Calculations on NaAgCl6 (R-3) with r2SCAN yield a computed smallest direct gap of 0.508 eV. Calculations on tetragonal Al₄PAs₂Sb (P-42m, No. 111) (-1.2% uniaxial strain along [110]) with HSE06 yield a computed smallest direct gap of 1.258 eV. Calculations on rhombohedral KCuCl₂ (R-3m, No. 166) with B1WC yield a computed smallest direct gap of 4.954 eV. With PBEsol, we obtain for trigonal CaCd₂Sb₂ (P-3m1, No. 164) (at 6 GPa) a computed smallest direct gap of 0.556 eV. Calculations on trigonal Bi₄As₂Se₃ (P-3m1, No. 164) (-3% uniaxial strain along [1-100]) with rVV10 (remark: doubtful: the gap is so narrow that the bands may be crossed or inverted) yield a computed smallest direct gap of 0.096 eV. Calculations on monoclinic Ge₂BiGaTe₅ (Cm, No. 8) with HSE06 yield a computed smallest direct gap of 0.925 eV and a hole mass (harmonic mean over directions) of 0.267 m_e. Calculations on monoclinic Ag₂CdGeSe₃Te (Cm, No. 8) (+1.6% biaxial strain in the (010) plane) with HSE06 yield a computed smallest direct gap of 0.626 eV, an energy relative to the unstrained cell of 3.391 meV/atom and a mean in-plane stress, positive in tension of 1.205 GPa. Calculations on rhombohedral HgSc₄As₄Se (R3m, No. 160) (+3% uniaxial strain along [11-20], other dimensions held) with HSE06 yield a computed smallest direct gap of 2.108 eV, an energy relative to the unstrained cell of 5.777 meV/atom and a uniaxial stress, positive in tension of 2.128 GPa. With PBEsol0, we obtain for rhombohedral Na₃PSe₃S (R3m, No. 160) a computed smallest direct gap of 3.005 eV. Calculations on rhombohedral NaRb₂TlF₆ (R-3, No. 148) (-1.5% biaxial strain in the (0001) plane) with DD-r2SCANH yield a computed smallest direct gap of 9.009 eV. Experiment gives Y2S3 (monoclinic, P21/m) a band gap of 2.58 eV. Calculations on monoclinic yttrium(III) sulfide (Y₂S₃) (C2/c, No. 15) with HISS+SOC yield a computed smallest direct gap of 3.200 eV. With HSE06, we obtain for CuBiOTe (P4/nmm) (-0.75% uniaxial strain along [100]) a computed smallest direct gap of 0.771 eV, an energy relative to the unstrained cell of 0.376 meV/atom and a uniaxial stress, positive in tension of -0.826 GPa. With HSE06, we obtain for LaInO3 (P21/m) a computed smallest direct gap of 4.201 eV. As measured, MgZn3O4 (alloy, P63mc) has a band gap of 3.83 eV (film, optical absorption). With mBEEF, we obtain for trigonal MgZn₃O₄ (P3m1, No. 156) a computed smallest direct gap of 1.905 eV. Calculations on cubic ZrPtGe (F-43m, No. 216) (at 4.5 GPa) with GLLB-SC yield a computed smallest direct gap of 2.300 eV. With HSE06, we obtain for ScCu2GaO4 (P-3m1) (at 8 GPa) a computed smallest direct gap of 3.645 eV. Calculations on Ruddlesden-Popper barium orthostannate (I4/mmm, No. 139) (+4.5% uniaxial strain along [100], other dimensions held) with evGW0@r2SCAN yield a computed smallest direct gap of 4.787 eV. With HSE06, we obtain for wurtzite-derived Mg₂SbN₃ (-0.8% uniaxial strain along [001]) a computed smallest direct gap of 2.694 eV. Calculations on orthorhombic CsAuS (Cmcm, No. 63) with HSE06 yield a computed smallest direct gap of 2.898 eV. Calculations on tetragonal AlB₂N₃ (I-4m2, No. 119) (+2.25% biaxial strain in the (110) plane) with HSE06 yield a computed smallest direct gap of 5.045 eV. With HSE06, we obtain for monoclinic AgGaSeTe (Cc, No. 9) (at 3 GPa) a computed smallest direct gap of 1.416 eV. With r2SCANh, we obtain for HgCd4STe4 (R3m) a computed smallest direct gap of 0.771 eV. With HISS, we obtain for cubic aluminum niobate (AlNbO₄) (F-43m, No. 216) (on the lattice of AlVO4) a computed smallest direct gap of 7.452 eV. Calculations on AgBiSTe (R3m) with PBEsol yield a computed smallest direct gap of 1.092 eV.